Simulation summary

## VSi (F-43m)
DFT-PBEsol results
remark: doubtful: it includes the strain energy of another functional's geometry
ΔH_f: 1.11 eV atom⁻¹

## Sb2Se2Te (R-3m), +3% biaxial strain in the (0001) plane, other dimensions held
PBE+D3(BJ) results
lowest q = 0 optical phonon frequency ν_opt (minus sign if imaginary): 48.99 cm-1

## NaEuCd2 (P4/mmm), on the lattice of NaEuTl2
DFT-PBEsol results
N(E_F): 0.860 states/eV per atom
maximum spin magnetic moment on a single atom: 6.819 μ_B

## tungsten tetraboride (Immm), -1.5% biaxial strain in the (001) plane
DFT-PBEsol results
lowest q = 0 optical phonon frequency ν_opt (minus sign if imaginary): 343.1 cm-1

## W2Nb2Si3Ge (Pmm2)
vdW-DF results
volume per atom: 16.5 Å³ per atom

## carborundum (P-6m2)
DFT-PBE results
density of states within about 0.2 eV of the Fermi energy: 0.281 states/eV per atom
average Fermi velocity: 10.80 10⁵ m/s
ΔE (vs. R3m phase): 1307 meV per atom

## TlInAs2 (P4/mmm)
DFT-PBEsol results
ΔH_f: 0.11 eV atom⁻¹

## CaCu5-type LaCo5 (P6/mmm)
rVV10 results
net spin moment: 1.10 μB per atom
expt.: saturation moment per atom = 1.18 μB (CaCu5 type)

## CsAgO (I4/mmm), at 2 GPa
DFT-PBEsol results
volume per atom: 24.3 Å³ per atom
expt.: CsAgO (I4/mmm) at ambient pressure: volume = 26.96 Å³/atom (diffraction)

## Ru2PtNiGe4 (Pm)
MACE-MPA-0+D3(BJ) (machine-learned potential) results
bulk modulus B: 175 GPa

## Zn3SiO5 (R3m)
rigid-ion Morse (force field) results
lowest q = 0 optical phonon frequency ν_opt (minus sign if imaginary): -134.0 cm-1

## ScTlSe2 (R-3m), -1.2% uniaxial strain along [0001]
PET-OMat-S (machine-learned potential) results
remark: without LO-TO splitting
maximum zone-center phonon frequency (no LO-TO splitting): 252 cm-1